First-principles data

formula, symmetry, case, functional, remark, magnetic moment [Bohr magnetons per atom], experimental value
Cr3Al4In4, Cm, -, HSE, not the ground state, 0.97, -
Co2Ag2Ir3, "Cm, monoclinic", (001)-plane biaxial strain: -1.6%, GGA-PBEsol, -, 0.54, -
BaCeCo2O6, "P4/mmm, tetragonal", external pressure of 4 GPa, GGA-PBEsol, doubtful, 0.21, -
CoIrAg14, Cmmm, -, r²SCAN, -, 0.13, -
MnGe3Te4, R-3m, -, HSE, -, 0.62, -
ReHfSe4, "Cmmm, orthorhombic", -, GGA-PBEsol, -, 0.15, -
NbCo2, P63/mmc, -1.5% biaxial strain in the (10-10) plane, r²SCAN, -, 1.25, -
MnNi6, R-3m, -, r²SCAN, -, 1.13, -
Cu3Co5O8, "C2/m, monoclinic", -, PBE+U, -, 0.12, -
MnCo2Ga3, "P4/mmm, tetragonal", -, BEEF-vdW, -, 0.39, -
Ru2CoPt4Cu, "P4/mmm, tetragonal", -, HSE, -, 1.02, -
VCr2CoRh4, "I4/mmm, tetragonal", external pressure of 3 GPa, GGA-PBEsol, "doubtful: the k-mesh, or the interpolation on it, may be too coarse", 0.17, -
Fe3Sn2Ge, "P6/mmm, hexagonal", parallel magnetic moments, r²SCAN+SOC, -, 1.11, -
RaMoF6, "R-3m, rhombohedral", (11-20)-plane biaxial strain: -1%, HSE, -, 0.25, -
Ni5Cu, P-6m2, +0.75% biaxial strain in the (0001) plane, LDA, -, 0.44, -
Fe3Pt2Pd3, P-4m2, on the lattice of Fe3Pt2Ni3, revTPSS, -, 1.30, -
RuNi2Pt2Pd, "P4/mmm, tetragonal", (001)-plane biaxial strain: -2%, HSEsol, -, 0.53, -
VRu4Ge3, "I4/mmm, tetragonal", -, BEEF-vdW, -, 0.10, -
MnPtZn2, "I4/mmm, tetragonal", external pressure of 3 GPa, LDA, -, 0.90, -
FePt5Zn4, "P4/mmm, tetragonal", -, rVV10, -, 0.35, -
Co3Ru, "P-6m2, hexagonal", -, mBEEF, -, 1.24, -
Ag3Mn3VTe8, "R-3m, rhombohedral", -, r²SCAN, -, 0.89, -
V3Cr2C2N3, "R3m, rhombohedral", -, GGA-PBEsol, -, 0.37, -
CrO3, Pm-3m, -, r²SCAN-L, not the ground state, 0.64, -
VI3, "C2/m, monoclinic", -, GGA-PBEsol, -, 0.50, VI3 (R-3): saturation moment per atom 0.3 μB (magnetization)
Co4RuAl3, P4mm, -, GGA-PBEsol, -, 0.58, -
PbRuO3, "Pnma, orthorhombic", external pressure of 8 GPa, GGA-PBEsol, doubtful: the cell's symmetry or starting geometry may have kept it from a lower structure, 0.11, -
Sr2FeZnO6, "Fm-3m, cubic", external pressure of 6 GPa, WC, -, 0.40, -
PbMn2F6, "P-31m, trigonal", -, r²SCAN+rVV10, -, 1.11, -
Fe2Co, "P-3m1, trigonal", (0001)-plane biaxial strain: -2.4%, r²SCAN, -, 2.43, -
CrPd2Ag, "P4/mmm, tetragonal", external pressure of 8 GPa, PBEsol+SOC, -, 0.83, -
BeMn3Te4, "P-4m2, tetragonal", -, HSE, not the ground state, 1.87, -